According to LDA, orthorhombic ordered Sr0.5Ca0.5Y2O4 (Amm2, no. 38) has a volume of 13.8 Å³ per atom. According to PBEsol, monoclinic AsIrTe (P2_1/c, no. 14) has a volume of 20.3 Å³ per atom. According to r²SCAN, orthorhombic MnPt2Zn8 (Immm, no. 71) (remark: not the ground state) has a volume of 14.5 Å³ per atom. At the HSE06 level, InGa2P2As (Imm2) shows a volume of 22.9 Å³ per atom. At the PBEsol level, tetragonal CuIn3P2S2 (P-4m2, no. 115) shows a volume of 23.0 Å³ per atom. According to PBEsol, tetragonal caesium pertechnetate has a volume of 20.7 Å³ per atom. According to r²SCAN, YbPdPb (P-62m) has a volume of 22.7 Å³ per atom. At the r²SCAN level, orthorhombic ordered Rb2KAs0.25P0.75 (Imm2, no. 44) shows a volume of 39.0 Å³ per atom. At the PET-OMAD-S (machine-learned potential) level, Li3PSSe3 (Cm) shows a volume of 21.5 Å³ per atom. At the PBEsol level, orthorhombic AlCu5Pt6 (Cmmm, no. 65) shows a volume of 13.4 Å³ per atom. At the r2SCAN+D3(BJ) level, trigonal Al2BaO8Ti2 (P-3, no. 147) shows a volume of 16.2 Å³ per atom. At the mBEEF level, cubic LiNb3O12Sr4 (Im-3m, no. 229) shows a volume of 13.1 Å³ per atom. At the r²SCAN level, orthorhombic Ti4Zn (Fmmm, no. 69) shows a volume of 16.6 Å³ per atom. At the r²SCAN level, monoclinic copper germanium telluride (Cu2GeTe3) (Cm, no. 8) shows a volume of 26.8 Å³ per atom. At the SevenNet-0 (machine-learned potential) level, orthorhombic Ag3AuC8K4 (Fmmm, no. 69) shows a volume of 25.8 Å³ per atom. According to PET-OMat-S (machine-learned potential), orthorhombic Ga2InN6Sc2Y (Amm2, no. 38) has a volume of 13.8 Å³ per atom. According to HSE06, monoclinic La2PdRh (Pm, no. 6) has a volume of 24.6 Å³ per atom. At the r²SCAN level, monoclinic ordered InGa0.5Al0.5Se3 (C2/c, no. 15) shows a volume of 26.6 Å³ per atom. According to PBEsol, monoclinic ordered Ga2Se1.5Te1.5 (Cm, no. 8) has a volume of 27.8 Å³ per atom. At the PBEsol level, BeZnSi2As4 (C2) shows a volume of 20.1 Å³ per atom. At the PET-MAD-S 1.6 (machine-learned potential) level, WAlO4 (P21/c) shows a volume of 10.1 Å³ per atom. Experiment gives WAlO4 (C2/m) a volume of 9.78 Å³/atom (diffraction). At the r²SCAN level, monoclinic lead zirconium oxide (PbZrO3) (P2_1/c, no. 14) shows a volume of 15.0 Å³ per atom. When PbZrO3 (Pbam) is measured, the volume is 14.27 Å³/atom (100 K, diffraction). At the PBEsol level, Ba3Mg2Zn (P4/mmm) shows a volume of 36.4 Å³ per atom. At the PBEsol level, CsMo3Te3 (P63/m) shows a volume of 28.8 Å³ per atom.